Computed values

Y6ZnCdN2 (P4/mmm), 1 + 1 superlattice by PET-OMat-S (machine-learned potential) → heat of formation -0.79 eV per atom
CaFeRuNi3 (P6/mmm), 1 + 1 superlattice by SevenNet-0 (machine-learned potential) → V/N 14.8 Å^3/atom
InS3Sc3Se3 (R3), 1/1 SL by HSE06 → calculated energy gap 1.99 eV
HfNbS2Te2 (P3m1) by PBEsol+DMFT → highest long-lived on-site d-electron moment in the paramagnetic (PM) phase 0.306 μB, max. d-shell μ_inst 1.756 μB, QP mass enhancement 1.178
Ge2TaTiV2 (P4mm) by MS2 (remark: doubtful: it includes the strain energy of another functional's geometry) → heat of formation -0.57 eV per atom
NdHg (Pm-3m) by MVS → net spin moment 1.95 μB/atom
BaBiHZn (P3m1) by HSE06 → heat of formation -0.68 eV per atom
AlCoFeMnSc2 (P2/m), 2/2 SL by PET-OMat-S (machine-learned potential) → Voigt–Reuss–Hill shear modulus 51.32 GPa, Hill Young's modulus EH 128.3 GPa, Hill-averaged Poisson ratio 0.250, longitudinal wave velocity of the polycrystalline aggregate 5.378 km/s, polycrystalline transverse sound velocity 3.106 km/s, Debye temperature ΘD from the average sound velocity 417.1 K
FeScSeSi (C2/m), 2/2 SL by PBEsol → D(E) averaged from about 0.4 eV below to about 0.4 eV above EF 0.584 states/eV per atom, spin polarisation near the Fermi level -28.31 %, largest local spin magnetic moment μ_spin 2.478 μB
tin diselenide (SnSe2) (I-42d) by r2SCAN → V/N 32.4 Å^3/atom [experimental value: SnSe2 (P-3m1): volume = 25.73 Å³/atom (diffraction)]
BaBi2EuSr (P2/m), 1/1 SL by PBEsol → net spin moment 1.39 μB/atom
CoInSn (P4/nbm), 2 + 2 superlattice by PBEsol → D(E) averaged from about 0.4 eV below to about 0.4 eV above EF 0.678 states/eV per atom, Voigt–Reuss–Hill shear modulus 52.45 GPa, Hill Young's modulus EH 131.6 GPa, Hill-averaged Poisson ratio 0.254, longitudinal wave velocity of the polycrystalline aggregate 4.200 km/s, polycrystalline transverse sound velocity 2.411 km/s